NaBiF₄ (sodium bismuth fluoride) [R3̄m, #166], (112̄0) slab, thickness t = 4.1 Å; PBEsol+D3(BJ); electron affinity χ: 2.50 eV
ZnTe (zinc telluride) [P6₃mc, #186], (101̄0) slab, thickness t = 5.0 Å; PBE+D4; electron affinity χ: 3.91 eV [lab value: ZnTe (zincblende, F-43m): electron affinity 3.53 eV (300 K)]
ScSb3Se2Te4, sheet; PBEsol (remark: doubtful); electron affinity χ: 4.13 eV
GePbSSe(100) slab [Pmn2₁, #31], thickness t = 8.1 Å; LDA; electron affinity χ: 4.19 eV
AlAsGa₂Sb₂(010) slab [Imm2, #44], thickness t = 8.5 Å; HSE06; electron affinity χ: 3.78 eV
CdHgS₂(112̄0) slab [P3m1, #156], thickness t = 8.4 Å; HSE06@PBE; electron affinity χ: 4.43 eV
GaAl4P5 [I-4m2], (100) surface, 5.8 Å film; PBE; electron affinity χ: 5.10 eV
Al₂AsSb(112̄0) slab [P3m1, #156], thickness t = 4.2 Å; HSE06@PBE; electron affinity χ: 3.49 eV
WSeTe [P63mc], sheet, 1 layer; HSE06 (remark: doubtful); electron affinity χ: 3.00 eV
TlGaTe₂ (thallium gallium telluride) [I4/mcm, #140], (100) slab, thickness t = 4.2 Å; r2SCAN; electron affinity χ: 4.32 eV
Mg4SiGe [P4/mmm], (101) surface, 10.9 Å film; LDA; electron affinity χ: 3.08 eV
S₃SeSn₂ [Pmc2₁, #26], 2D slab, 1 ML; PBE+D3(BJ) (remark: doubtful); electron affinity χ: 5.14 eV
B1 calcium selenide(001) slab, thickness t = 14.9 Å; HSE06@PBE; electron affinity χ: 2.07 eV [lab value: CaSe (Fm-3m): electron affinity 2.32 eV (temperature dependence of conductivity and thermionic emission)]
alpha-cristobalite SiO2 [P41212], (001) surface, 8.9 Å film; HSE06@PBE; electron affinity χ: 4.03 eV [lab value: SiO2 (phase not stated): electron affinity 0.9 eV]
C₄Si₃Sn(112̄0) slab [P3m1, #156], thickness t = 8.0 Å; PBE+D3(BJ); electron affinity χ: 4.46 eV
Mg4ZnO5 [C2/m], (100) surface, 8.6 Å film; PBEsol; electron affinity χ: 4.23 eV
Al2NP [P3m1], (11-20) surface, 8.7 Å film; PBE+D3(BJ); electron affinity χ: 3.90 eV
SnS2 [I-42d], (110) surface, 13.0 Å film; rVV10; electron affinity χ: 5.27 eV [lab value: SnS2 (P-3m1): electron affinity 4.16 eV (single crystal, 300 K, slight surface contamination, possible band bending, XPS and IPES)]
Mo₂S₃Se [Cm, #8], 2D slab, 2 ML; rev-vdW-DF2 (remark: doubtful); electron affinity χ: 4.94 eV
InSe (indium monoselenide) [R3m, #160], 2D slab, 1 ML; PBEsol+D3(BJ); electron affinity χ: 4.42 eV [lab value: InSe (layered, R3m): electron affinity 4.45 eV (few layers)]
C₆Si₅Sn(101̄0) slab [P31m, #157], thickness t = 9.5 Å; PBE; electron affinity χ: 4.09 eV
AlGaInN₃(001) slab [P2₁, #4], thickness t = 14.6 Å; HSE06@PBE; electron affinity χ: 3.97 eV
LiBO₂ (lithium metaborate) [I4̄2d, #122], (110) slab, thickness t = 4.5 Å; PW91; electron affinity χ: 1.19 eV
STe₂Zn₃(010) slab [Cm, #8], thickness t = 6.3 Å; PBE; electron affinity χ: 3.65 eV
A-type Y2O3 [P-3m1], (11-20) surface, 5.5 Å film; PBE; electron affinity χ: 1.72 eV [lab value: Y2O3 (Ia-3): electron affinity 1.84 eV]
brookite TiO2 [Pbca], (010) surface, 13.8 Å film; r2SCAN; electron affinity χ: 5.47 eV [lab value: TiO2 (rutile, P42/mnm): electron affinity 3.9 eV (approximate)]
BP (boron phosphide) [P6₃/mmc, #194], 2D slab, 1 ML; rev-vdW-DF2; electron affinity χ: 4.33 eV
rhombohedral molybdenum disulphide, 2D slab, 3 ML; LDA (remark: doubtful); electron affinity χ: 4.58 eV [lab value: MoS2 (P63/mmc): electron affinity 4 eV]
Al₅As₄P(100) slab [I4̄m2, #119], thickness t = 8.0 Å; PBEsol; electron affinity χ: 4.38 eV
GaAlO3 [R-3], (0001) surface, 17.7 Å film; PBEsol; electron affinity χ: 2.88 eV
AlGaN₂(112̄0) slab [P3m1, #156], thickness t = 4.7 Å; PBEsol; electron affinity χ: 3.90 eV
3C-silicon carbide(110) slab [F4̄3m, #216], d_slab = 12.3 Å, hydrogen termination; PBE; electron affinity χ: 3.25 eV